Calculated properties

HSE06 run on monoclinic molybdenum triselenide (MoSe3) (P21/c) finished: calculated electronic band gap = 0.0 eV
mTASK run on tetragonal Nb2MnIn (P4/mmm), -0.5% biaxial strain parallel to (001) finished: calculated electronic band gap = 0.0 eV
PBEsol run on trigonal Ba3SSe2 (P-3m1) finished: calculated electronic band gap = 1.8 eV
r2SCAN+rVV10 run on rhombohedral Pb3CdTe4 (R-3m) finished: calculated electronic band gap = 0.5 eV
r2SCAN+D4 run on rock-salt magnesium sulfide (Fm-3m) finished: calculated electronic band gap = 3.5 eV
HSE12s run on tetragonal Ti2PdSb3 (P-4m2) finished: calculated electronic band gap = 0.0 eV
PBEsol run on rhombohedral Ga5P4As (R-3m), in the unit cell of In5P4As finished: calculated electronic band gap = 0.0 eV [experimental value: unstrained Ga5P4As (alloy, F-43m): band gap = 2.2 eV (300 K)]
HSE06 run on CaPbZn2O2S2 (P3m1), on the lattice of SrPbZn2O2S2 finished: calculated electronic band gap = 3.3 eV
PBEsol run on Cd6S5Te (R3), +1% uniaxial strain along [1-100], other dimensions held finished: calculated electronic band gap = 0.8 eV
BLYP run on trigonal Zn2Hg2STe3 (P3m1) finished: calculated electronic band gap = 0.0 eV
r2SCAN run on hexagonal Nb3Co3Ge2Si (P-62m) finished: calculated electronic band gap = 0.0 eV
HSE06 run on tetragonal Pb3Zn2S5 (I4/mmm) finished: calculated electronic band gap = 1.2 eV